Calculated properties

With DFT-PBEsol, we obtain for Ta3Nb2Si2C3 (space group Imm2) a volume of 13.2 Å³ per atom.
Calculations on Mg3Se2S (space group Cmc21) with PET-MAD-S 1.6 (machine-learned potential) yield a volume of 25.1 Å³ per atom.
With PBE+D3(BJ), we obtain for WMo2S6 (space group Cm) a volume of 17.2 Å³ per atom.
Calculations on BN (space group P-6m2) with optB88-vdW yield a volume of 9.0 Å³ per atom. Experiment gives BN (F-43m) a volume of 5.91 Å³/atom (diffraction).
Calculations on CuTaS3 (space group Pnma) with SevenNet-0 (machine-learned potential) yield a volume of 20.2 Å³ per atom. In the lab, CuTaS3 (Pnma) shows a volume of 19.80 Å³/atom (diffraction).
Calculations on CoPd3Ge2Si2 (space group Pm) with DFT-PBEsol yield a volume of 14.7 Å³ per atom.
With DFT-PBE, we obtain for Cs2SnBrCl2I3 (space group Cm) a volume of 43.3 Å³ per atom.
Calculations on VHfTaSe6 (space group R3) with PBE+D3(BJ) yield a volume of 21.6 Å³ per atom.
Calculations on Cu2Bi2Al2S3Cl8 (space group P63/m) with PBE+D3(BJ) yield a volume of 25.0 Å³ per atom.
Calculations on TiNbC2 (space group P4/mmm) with DFT-PBEsol yield a volume of 10.5 Å³ per atom.
Calculations on Ca4Bi2O (space group I4/mmm) with MACE-MPA-0+D3(BJ) (machine-learned potential) yield a volume of 26.1 Å³ per atom.
With DFT (LDA), we obtain for In (space group Im-3m) a volume of 25.0 Å³ per atom. As measured, In (I4/mmm) has a volume of 26.14 Å³/atom (diffraction).